- α-dysprosium(III) sulfide: vdW-DF3-opt2 energy of formation -2.22 eV/atom
- fcc silver: optB86b-vdW lattice constant a 4.094 Å; vs lab value: a = 4.09 Å (fcc, in calcined multiphase oxide composite powder, XRD Rietveld refinement)
- zircon-type yttrium orthovanadate: vdW-DF-cx energy of formation -3.15 eV/atom
- α-tin monoselenide (No. 62): r2SCAN+D4 volume 28.0 Å³/atom; vs lab value: SnSe (Fm-3m): volume 27.27 Å³/atom (diffraction)
- paratellurite (tellurium dioxide): LAK energy of formation -1.14 eV/atom; vs lab value: formation enthalpy -78 kcal/mol, or -1.13 eV/atom (298 K)
- tetragonal SrC2 (I4/mmm): HSE06+D3 energy of formation -0.04 eV/atom; vs lab value: formation enthalpy -84.5 kJ/mol (tetragonal, 298 K)
- cubic Laves phase ZrV2: PBE volume 16.6 Å³/atom; vs lab value: volume 17.01 Å³/atom (diffraction)
- B8 Cd12 Ge17 O58 (No. 81), r2SCAN-optimized structure: HISS calculated band gap 4.81 eV; vs lab value: B8 Cd12 Ge17 O58 (phase not stated): band gap 4.27 eV (powder)
- As1 Se2 Tl1 (No. 14): r2SCAN, corrected for spin-orbit coupling calculated band gap 1.25 eV
- double perovskite Ba2CoWO6: r2SCAN+D3, with HSE06's ε∞ static permittivity 21.7; vs lab value: Ba(Co0.5W0.5)O3 (alloy, Fm-3m): static permittivity 19 (ceramic, at microwave frequency)
- 1T-ZrS2 (P-3m1): HSE06 energy of formation -1.74 eV/atom; vs lab value: formation enthalpy -569 kJ/mol, or -1.97 eV/atom (trigonal)
- cesium tetrachlorocuprate (No. 62): MS2 (remark: from a calculation that gave no moduli) elastic constant C11 20.4 GPa, elastic constant C12 6.5 GPa, elastic constant C13 10.3 GPa, elastic constant C33 20.9 GPa, elastic constant C44 -0.4 GPa, elastic constant C66 3.3 GPa
- orthorhombic PtSi (Pnma): vdW-DF-cx energy of formation -0.68 eV/atom; vs lab value: formation enthalpy -120 kJ/mol (298.15 K)
- zinc-blende CdSe (F-43m): vdW-DF3-opt2 lattice constant a 6.132 Å; vs lab value: a = 6.05 Å (cubic, 300 K)
- alpha-WB (I41/amd): PBE0 elastic constant C33 662 GPa, elastic constant C44 257 GPa, elastic constant C66 287 GPa
- zinc blende gallium nitride: r2SCAN0 highest phonon at Γ with LO-TO splitting 773 cm⁻¹, LO phonon at Γ 773 cm⁻¹; vs lab value: zone-centre LO phonon 739 cm⁻¹ (zincblende)
- thortveitite-type manganese(II) pyrophosphate: r2SCAN+rVV10 energy of formation -2.38 eV/atom
- NaCl-type ytterbium telluride: OFR2 lattice constant a 6.176 Å; vs lab value: a = 6.34 Å (NaCl type)
- titanium(III) oxychloride (No. 59): r2SCAN+U+rVV10 lattice constant a 3.414 Å, lattice constant b 3.774 Å, lattice constant c 7.973 Å; vs lab value: a = 3.361, b = 3.786, c = 8.045 Å (diffraction, on the paper's own axes)
- dinickel boride (No. 140): BLYP lattice constant a 5.021 Å, lattice constant c 4.382 Å; vs lab value: a = 4.977, c = 4.235 Å (powder XRD)
- cotunnite-type SnCl2 (Pnma): B3LYP (remark: it relaxed far from the starting structure) volume 35.4 Å³/atom; vs lab value: volume 26.49 Å³/atom (diffraction)
- ε-FeSi (P213): vdW-DF-cx elastic constant C33 408 GPa, elastic constant C44 162 GPa, elastic constant C66 162 GPa; vs lab value: C44 125.2 GPa (single crystal, 300 K)
- VMoO5 (P4/n): RPBE spin moment of V 0.53 μB; vs lab value: ordered moment 0.41 μB (for V, 2 K, neutron powder diffraction)
- gadolinium cuprate (No. 139): B3LYP lattice constant a 3.923 Å, lattice constant c 12.015 Å; vs lab value: a = 3.89, c = 11.85 Å (tetragonal)